With PBE+D3, we obtain for a 2D sheet of In3GaTe2Se2 (uniaxial strain εyy = +1%, y in-plane and ⊥ shortest lattice vector) (remark: doubtful) an electron affinity χ of 4.29 eV.
As measured, unstrained SiO2 (C2221) has a volume of 15.08 Å³/atom (diffraction). Calculations on silica in No. 20 ((001) biaxial strain, ε = +1%) with BKS (force field) yield a V/N of 15.1 A^3/atom.
With PBEsol, we obtain for Zr2Fe in I4/mcm an enthalpy of formation of -0.17 eV per atom.
With PBE+D3(BJ), we obtain for TaPtS4 in P2/m a cell parameter a of 5.487 Å, a b of 3.498 Å, a lattice constant c of 5.979 Å, a density of 7.297 g/cm³, an avg. NN distance rNN of 2.427 Å and a β (conventional cell) of 90.48 deg.
With LDA, we obtain for In2GaAs2Sb in No. 156 a N(E) within ~0.2 eV of EF of 0.065 states/eV per atom.
With PBE+D3(BJ), we obtain for tungsten sulfoselenide in No. 164 (ε_[1-100] = +1.2%, uniaxial) a CBM effective mass of 0.43 mₑ.
With MACE-MPA-0 (machine-learned potential), we obtain for HfZrMoN3 in No. 156 a lowest Γ-point phonon frequency excluding acoustic modes (imaginary reported as negative) of -108.6 cm⁻¹.
With PBE, we obtain for Sr2GaSbO6 in I4/m a V/N of 12.7 A^3/atom.
Calculations on CdSnO2 in No. 99 (keeping the MgSnO2 lattice) with HSE06@PBE yield a theoretical minimum direct band gap of 1.564 eV.
Calculations on NaCuTiN2 in No. 115 with PBEsol (remark: doubtful) yield a CBM effective mass of 0.41 mₑ.
With PBEsol, we obtain for Sc5InN6 in P2/m a directionally averaged hole effective mass (harmonic mean) of 0.431 mₑ.
Calculations on ordered Sc0.25In0.75N in No. 8 with PBE yield a CBM effective mass of 0.13 mₑ.
With PBEsol, we obtain for beryllium in No. 194 (at 12 gigapascals) a relative change in volume ΔV/V0 of -8.091 %.
Experiment gives unstrained Fe3Se4 (monoclinic, pseudo NiAs type, C2/m) an ordered moment of 2.89 μB (powder, for Fe, 4.2 K, Fe(1) site, 2(c), neutron diffraction). Calculations on Fe3Se4 in C2/m (-1.6% biaxial strain in the (010) plane) with PBEsol yield a N(E) within ~0.2 eV of EF of 0.876 states/eV per atom, a spin polarisation in the vicinity of the Fermi level of -12.78 % and a largest local spin magnetic moment μ_spin of 1.011 μ_B.
Calculations on ordered IrGe0.25Si0.75 in No. 146 with SevenNet-0 (machine-learned potential) yield a shear modulus (VRH average) of 20.05 GPa, a polycrystalline Young's modulus (Hill) of 58.41 GPa, a c11 of 281.3 GPa, a c12 of 205.6 GPa, a c13 of 190.6 GPa and a c33 of 278.9 GPa.
With PBE+D3(BJ), we obtain for PtSeTe in No. 156 a V/N of 21.8 A^3/atom.
Calculations on Nb5O12 in No. 5 with r2SCAN (remark: doubtful: it includes the strain energy of another functional's geometry) yield an enthalpy of formation of -2.72 eV per atom.
Calculations on RuAsP in No. 31 with PBE (remark: without LO-TO splitting) yield a maximum zone-center phonon frequency (no LO-TO splitting) of 438 cm⁻¹.
Calculations on Ge3Hf3N8 in No. 6 with r2SCAN yield a density of 7.171 g/cm³, an avg. NN distance rNN of 1.904 Å, a cell parameter a of 8.161 Å, a b of 3.282 Å, a lattice constant c of 8.263 Å and a β (conventional cell) of 115.1 deg.
With PBEsol, we obtain for Co2PdPtNi2 in No. 156 (ε_[0001] = +0.8%, uniaxial) a cell parameter a of 2.602 Å, a lattice constant c of 12.52 Å, a density of 12.15 g/cm³, an avg. NN distance rNN of 2.482 Å, a shortest Pt–neighbor distance in the first coordination shell of 2.602 Å and a longest center-to-vertex distance in the Pt coordination polyhedron of 2.666 Å.
With PBE+D3(BJ), we obtain for PbSnSb2 in No. 160 an enthalpy of formation of 0.18 eV per atom.
Calculations on 2H-tungsten ditelluride in No. 194 with LDA (remark: doubtful: it includes the strain energy of another functional's geometry) yield a ΔE (vs. Pmn21 phase) of 22.07 meV per atom.
Calculations on LuScSi2O7 in No. 12 (ordered C2 structure with 67% unlike-atom pairs) with PBEsol yield an enthalpy of formation of -3.29 eV per atom.
With PET-OMat-S (machine-learned potential), we obtain for FeCo3Ni in No. 8 a shear modulus (VRH average) of 76.41 GPa, a polycrystalline Young's modulus (Hill) of 199.4 GPa, an isotropic Poisson ratio (VRH) of 0.305, a longitudinal sound velocity vl (polycrystalline) of 5.565 km/s, a polycrystalline transverse sound velocity of 2.949 km/s and a Debye temperature ΘD from the average sound velocity of 441.1 K.
Calculations on HfMg2 in No. 227 with PBEsol (remark: without LO-TO splitting) yield a maximum zone-center phonon frequency (no LO-TO splitting) of 447 cm⁻¹.
Calculations on MnFe2CoNi8 in P4/mmm (-4.5% uniaxial strain along [001]) with LDA yield a N(E) within ~0.4 eV of EF of 1.091 states/eV per atom, a spin polarisation in the vicinity of the Fermi level of -29.40 % and a largest local spin magnetic moment μ_spin of 2.858 μ_B.
With PET-OMat-S (machine-learned potential), we obtain for ZrVF6 in Fm-3m a shear modulus (VRH average) of 31.73 GPa, a polycrystalline Young's modulus (Hill) of 82.88 GPa, a c11 of 195.9 GPa, a c12 of 8.96 GPa, a c44 of 12.21 GPa and an isotropic Poisson ratio (VRH) of 0.306.
With BLYP, we obtain for La2RuAlO6 in I4/m (remark: doubtful: it includes the strain energy of another functional's geometry) an enthalpy of formation of -2.82 eV per atom.
Calculations on Zr4AgCu in No. 12 with PBEsol yield a N(E) within ~0.2 eV of EF of 0.669 states/eV per atom.
With PBEsol, we obtain for cubic PbTiO3 in Pm-3m (started as Pmmm) a ΔE (vs. I4/m phase) of 3.00 meV per atom.
Calculations on ordered InTe0.5Se0.5 in No. 160 with LDA (remark: doubtful) yield a shear modulus (VRH average) of 14.20 GPa, a polycrystalline Young's modulus (Hill) of 36.42 GPa, a c11 of 63.67 GPa, a c12 of 20.63 GPa, a c13 of 15.81 GPa and a c33 of 33.38 GPa.
Calculations on In2GaAlN4 in No. 39 with PET-OMat-S (machine-learned potential) yield an enthalpy of formation of -0.44 eV per atom.